| Formula | Symmetry | System | Method | Result | experiment |
|---|---|---|---|---|---|
| PbBiVO5 | P-1 | (100) surface | r2SCAN | surface energy 0.32 J/m2 | - |
| CsSb$_{2}$S$_{4}$ | P-1, #2 | - | r²SCAN+rVV10 | density 4.25 g/cm³; energy above competing phases -13 meV/atom; cohesive energy 3.32 eV/atom | - |
| Ag$_{2}$GeTeO$_{6}$ | R3, #146 | - | HSE06 | calculated band gap 2.00 eV | - |
| La$_{2}$OS$_{2}$ | P2$_{1}$/c, #14 | (001) facet | r2SCAN | surface energy 0.78 J/m2 | - |
| rock-salt zirconium monoarsenide | - | - | PBEsol | resistivity at 300 K of a square wire 8 nm wide 41.7 μΩ cm | - |
| Y$_{3}$NiGe$_{2}$ | Pnma, #62 | (101) facet | r²SCAN+rVV10 | work function 3.11 eV | - |
| BaMnPF | P4/nmm | - | r2SCAN | magnetic moment 0.00 μB/atom | - |
| Ca$_{2}$ZnN$_{2}$ | I4/mmm, #139 | - | HSE06 | calculated least direct gap 1.95 eV; density 3.59 g/cm³; energy above competing phases -97 meV/atom | smallest direct gap 1.9 eV (crystalline Ca2ZnN2, powder) |
| LiNbO3-type magnesium titanate | - | - | r2SCAN | lattice thermal conductivity along a at 300 K by the Boltzmann equation in r2SCAN 12.75 W/(m K); lattice thermal conductivity along b at 300 K by the Boltzmann equation in r2SCAN 12.75 W/(m K); lattice thermal conductivity along c at 300 K by the Boltzmann equation in r2SCAN 12.20 W/(m K); free path beyond which half of the heat is carried at 300 K by the Boltzmann equation in r2SCAN 31.2 nm; mean lattice thermal conductivity with one isotope of each element at 300 K by the Boltzmann equation in r2SCAN 12.72 W/(m K); share of the heat-carrying phonons' scattering that is by four-phonon collisions at 300 K by the Boltzmann equation in r2SCAN 4.0 % | MgTiO3 (R-3): thermal conductivity 6.7 W/(m K) (ceramic, 298 K, 1.7% porosity), thermal conductivity 7.53 W/(m K) (commercial dielectric ceramic grade) |
| Rb2CdGeTe4 | I-42m | - | HSE06 | calculated least direct gap 1.64 eV | - |
| TmRu | Pm-3m, #221 | - | r2SCAN | volume 18.4 Å³/atom | - |
| Sn$_{2}$SeS | Pmc2$_{1}$, #26 | - | HSE06 | calculated least direct gap 1.38 eV | - |
| ZnSnF$_{4}$ | P-1, #2 | - | HSE06 | calculated least direct gap 4.11 eV | - |
| La$_{5}$As$_{4}$Br | I4/m, #87 | - | r²SCAN with the coupling to phonons | Sommerfeld coefficient γ in r2SCAN, with any correction for spin-orbit coupling 9.95 mJ/(mol K²) | - |
| Fe$_{5}$Co$_{2}$ | R-3m, #166 | - | r2SCAN | volume 11.5 Å³/atom | - |
| CdAlSbS | Pca2$_{1}$, #29 | - | r2SCAN | shear modulus 24 GPa; Young's modulus 63 GPa | - |